Calculated properties

Al2CS (P3m1, #156) / PBEsol (remark: doubtful) / elastic modulus C33: 166.4 GPa / ν_VRH: 0.242
M'-YTaO4 (P2/c), +1.6% biaxial strain in the (001) plane / PBEsol / V/N: 12.3 Å³ per atom; vs experiment: unstrained YTaO4 (P2/c): volume 12.22 Å³/atom (diffraction)